alpha-HgS (P3121): calculated and measured properties

Bulk modulus
- calculated, DFT-r2SCAN: 17 GPa
- measured: 19.4 GPa (cinnabar, powder, compressibility data)

Band gap
- calculated, DFT-HSE06: 2.52 eV
- calculated, DFT-r2SCAN: 1.92 eV
- measured: 2.0 eV
- measured: 2.1 eV (red form)
- measured: 2.03 eV (α (cinnabar), 298 K, direct)
- measured: 2.27 eV (roughly, an optical gap, at an unstated temperature)

Volume
- calculated, DFT-r2SCAN: 25.35 Å³/atom
- measured: 23.55 Å³/atom (diffraction)

Formation energy
- calculated, DFT-r2SCAN: -0.24 eV/atom
- measured: -58.2 kJ/mol, or -0.302 eV/atom (formation enthalpy, α (cinnabar), 298 K)
- measured: -58.16 kJ/mol, or -0.3014 eV/atom (formation enthalpy, 298 K, red form)

Density
- calculated, DFT-r2SCAN: 7.62 g/cm³
- measured: 8.1 g/cm³ (alpha, 298 K)
- measured: 8.12 g/cm³ (cinnabar, 293 K)
- measured: 8.09 g/cm³ (cinnabar)
- measured: 8.2 g/cm³ (cinnabar, calculated from X-ray cell)